Formula & Space group & lab value & Method & Volume per atom [A^3/atom] \\
\hline
CuAgBr2 & P-4m2 & - & PET-OMat-S (machine-learned potential) & 27 \\
AuCuSe4SiZn & I-4, tetragonal & - & DFT-PBEsol & 22 \\
pyrite-type SnO2 & Pa-3 & SnO2 (P42/mnm): volume = 11.97 Å³/atom (diffraction) & N12 & 11 \\
GaLiSe4Zn2 & I-42m, tetragonal & - & DFT-PBEsol & 23 \\